Mn2CoSb (F-43m): calculated and measured properties

Net moment. Calculations give 0 μB/atom with DFT (r2SCAN), 1 μB/atom with DFT (PBE), 1 μB/atom with SCAN+rVV10, 1.001 μB/atom with DFT (PBEsol), 1 μB/atom with PBEsol+SOC, 1.002 μB/atom with DFT-LDA and 1 μB/atom with vdW-DF-cx. In the lab it is 0.98 μB (saturation moment per atom, polycrystal, 5 K, SQUID).

Lattice constant a. Calculations give 5.899 Å with DFT (PBEsol). Measurements give 5.904 Å (polycrystal, powder XRD).